First-principles data

DFT-r2SCAN predicts that rhombohedral Al3 N7 Sc4 (R3m, No. 160) has a ΔE_f of -1.8 eV atom⁻¹.
DFT-r2SCAN gives rhombohedral C1 Ge1 Si12 (R3m, No. 160) ((0001) in-plane biaxial strain of +0.5%) a volume of 19 Å³/atom.
DFT-HSE06 gives a two-dimensional (2D) nanosheet of thorium nitride iodide (ThNI) an ionisation energy of 6.5 eV.
DFT-r2SCAN predicts that orthorhombic Fe2 Ge1 Mn1 Si1 (Pmma, No. 51) has a density of electronic states g(E) within roughly 0.4 eV on either side of the Fermi level of 0.569 states/eV per atom, a spin polarization around the Fermi energy of -27.98 %, a maximum spin magnetic moment on a single atom of 3.271 μ_B and an energy relative to the P2/m ordering of -2.339 meV atom⁻¹.
DFT-HSE06 predicts that tetragonal Ba1 La1 Mn2 S5 (P4/mmm, No. 123) (+1.5% (001) biaxial strain, out-of-plane dimension fixed) has a magnetic moment per atom of 1.0 μB/atom.
DFT-PBEsol gives a sheet of NbWTe4 a WF of 5.0 eV.
LMBJ gives cubic potassium tantalate ((110) in-plane biaxial strain of -1%) a theoretical lowest direct band-gap energy E_dir of 4.424 eV. In experiments on unstrained KTaO3 (Pm-3m), the smallest direct gap is 4.15 eV (295 K, spectroscopic ellipsometry).
DFT (LDA) gives tetragonal Al2 Ga1 Zr1 (P4/mmm, No. 123) a density of electronic states g(E) within roughly 0.2 eV on either side of the Fermi level of 0.459 states/eV per atom, an average electron speed at the Fermi level of 6.855 10⁵ m/s, a Voigt–Reuss–Hill shear modulus of 60.77 GPa, a polycrystalline Young's modulus (Hill) of 154.4 GPa, a single-crystal elastic constant C11 of 187.1 GPa and a single-crystal elastic constant C12 of 89.74 GPa.
HSE12s gives tetragonal Ba2 O4 Ta1 (I4/mmm, No. 139) a volume of 16 Å³/atom.
DFT-PBEsol predicts that rhombohedral C2 Hf1 V2 (R-3m, No. 166) has a density of electronic states g(E) within roughly 0.2 eV on either side of the Fermi level of 0.435 states/eV per atom.
DFT-PBEsol predicts that orthorhombic Ca2 Ge3 La1 Pd1 Pt2 (Amm2, No. 38) (using the Ca2LaPt2PdSn3 cell parameters) has a theoretical bandgap of 0.0 eV.
HSE06+D3(BJ) predicts that orthorhombic Cl3 Co1 Cu1 (Cmc21, No. 36) has a magnetic moment per atom of 0.6 μB/atom.